## sodium hexafluoroarsenate (NaAsF6) (space group Fm-3m)
r2SCAN meta-GGA results
V/N: 16 Å³/atom

## Be17Ta2 (space group R-3m)
r2SCAN meta-GGA results
V/N: 9 Å³/atom

## Mn4Si2Tm (space group P42/mnm)
r2SCAN meta-GGA results
V/N: 16 Å³/atom

## NaRb2Se4Ta (space group Fddd)
r²SCAN+rVV10 results
V/N: 35 Å³/atom

## AsS4Sc (space group P-1)
r²SCAN+rVV10 results
V/N: 23 Å³/atom

## ilmenite-type zinc metatitanate (space group R-3)
HSE06 hybrid DFT results
V/N: 10 Å³/atom

## Mo2O12Y5 (space group C2/m)
r2SCAN meta-GGA results
V/N: 13 Å³/atom
observed: volume 13.10 Å³/atom (diffraction)

## AlCdGaSe4 (space group I-4)
r²SCAN+rVV10 results
V/N: 25 Å³/atom

## LaSb5O9 (space group Cm)
r²SCAN+rVV10 results
V/N: 16 Å³/atom

## BaBeSiO4 (space group Cm)
r2SCAN meta-GGA results
V/N: 14 Å³/atom

## SSeSi (space group C2/m)
r²SCAN+rVV10 results
V/N: 26 Å³/atom

## orthorhombic platinum silicide
r2SCAN meta-GGA results
V/N: 15 Å³/atom
observed: volume 14.79 Å³/atom (diffraction)